Simulation summary

PBE+D3 predicts that In2GaAlSe6 (space group P-6m2, no. 187) (remark: doubtful: it includes the strain energy of another functional's geometry) has a ΔH_f of -0.48 eV per atom. Experimentally, GaN (P63mc) has a formation enthalpy of -100 kJ/mol, or -0.54 eV/atom. PET-OMat-S+D3(BJ) (machine-learned potential) gives α-gallium(III) nitride a ΔH_f of -0.62 eV per atom.